First-principles data

| crystal | space group | case | theory | remark | result | experiment |
|---|---|---|---|---|---|---|
| ZrTi3Pt4Si4 | Pm | neutral Pt vacancy (site 3 of 4), 24-atom cell | optB88-vdW | - | density of states N(E) averaged over approximately E_F ± 0.4 eV 0.500 states/eV per atom | - |
| Y2ScGe2 (100) surface | P4/mbm | 10.9 Å film | r2SCAN+SOC | doubtful: it includes the strain energy of another functional's geometry | γ_surf 1.56 J m-2 | - |
| Ba2In2O5 (barium indate) | C2/m | - | r2SCAN | doubtful | directionally averaged hole effective mass (harmonic mean) 1.520 m_e | - |
| coesite (silica) | - | Zn atom occupying a Si lattice site (site 1 of 2), 1 in 8 | GW (G0W0 from r2SCAN) | - | calculated widest band gap in the vicinity of the Fermi level 5.139 eV; calculated energy of the lowest unoccupied state relative to the highest occupied state 0.815 eV | undoped SiO2 (phase not stated): band gap 9.0 eV (300 K) |
| Hf2PtSe4S2 | Cm | - | PET-OMat-S+D3(BJ) (machine-learned potential) | - | E_form -1.08 eV atom⁻¹ | - |
| Cr2MoAu12 | I4/m | - | r2SCAN-L | - | net magnetization 0.64 μB per atom | - |
| AgCu9 | Cmmm | (100) surface, 5.5 Å film | r2SCAN | - | γ_surf 1.60 J m-2 | - |
| Zr5FePt2 | Pbam | - | PBEsol | without LO-TO splitting | highest-frequency Γ mode without LO–TO splitting 281 1/cm | - |
| WSTe | Pmma | sheet, 3 layers | HSE06+D3 | - | energy of cleavage 0.38 J m-2 | - |
| Rb2VF4 | I4/mmm | neutral Rb vacancy, 28-atom cell, from the pure elements | r2SCAN | - | formation energy 1.83 eV | - |
| MgSc2GeO6 | R3 | neutral O interstitial, 40-atom cell, from the pure elements | MACE-MPA-0 (machine-learned potential) | - | formation energy 1.75 eV | - |
| Ta5Nb2MoC8 | C2/m | Sc atom occupying a Ta lattice site (site 1 of 4), 1 in 10 | LDA | doubtful: it includes the strain energy of another functional's geometry | ΔE_sub -0.91 eV | - |
| TaNb2VC2 | P3m1 | - | PBEsol | - | elastic constant C44 61.96 GPa; ν_VRH 0.325; longitudinal wave speed c_L in a polycrystal 6.226 km/s; polycrystalline transverse sound velocity 3.170 km/s; θ_D from the mean sound velocity 449.6 K | - |
| Zr3TaSe8 | C2/m | 2D form, 1 layer | optB88-vdW | - | density of states N(E) averaged over approximately E_F ± 0.2 eV 0.323 states/eV per atom | - |
| HfZr3Ta4Nb4 | Cm | - | PET-OMat-S (machine-learned potential) | - | polycrystalline transverse sound velocity 1.732 km/s; θ_D from the mean sound velocity 216.1 K | - |
| CuV2O6 | P-1 | (110) surface, 12.8 Å film | WC | - | net magnetization 0.11 μB per atom | - |
| CaY3Zr2N6 | C2/m | (100) surface, 7.1 Å film | HSE12s | - | calculated E_gap 0.00 eV | - |
| Mg2CdHf3N6 | P31m | - | HSE06 | - | volume 12.8 Å³/atom | - |
| CoAsO4 | C2/m | 2D form, 2 layers | HSE06+D3 | - | average nearest-neighbor distance ⟨d_NN⟩ 1.837 Å; distance between the outermost atomic planes 6.615 Å; avg. interlayer spacing 4.669 Å | - |
| Ba3InSe4Cl | I4/mcm | - | r2SCAN | - | unit cell dimension a 8.606 Å; lattice parameter c 15.22 Å | a = 8.536, c = 15.015 Å (153 K, diffraction) |
| Pd2Te | I4/mmm | - | HSE06 | - | calculated E_gap 0.00 eV | - |
| MgZnO2 (100) surface | Pna21 | 14.1 Å film | PBEsol | - | conduction band minimum below the vacuum level 3.74 eV | - |
| RhNiCu2 | R-3m | (11-20) surface, 7.7 Å film | HSE06 | - | calculated E_gap 0.00 eV | - |
| TaNbMoRh | F-43m | Ag substituting for Rh, 1 in 8 | HSE12s | - | density of states N(E) averaged over approximately E_F ± 0.4 eV 0.665 states/eV per atom | - |